First-principles data

According to DFT-HSE06, SrMnO3 (space group I4/mcm) has a calculated smallest direct gap of 1.819 eV and a largest spin moment on one atom of 2.821 μB. Measurements on SrMnO3 (4H hexagonal perovskite, P63/mmc) find a band gap of 2.5 eV (film, UV-Vis transmission). Measurements on SrMnO3 (cubic, Pm-3m) find an ordered moment of 2.6 μB (for Mn, 77 K).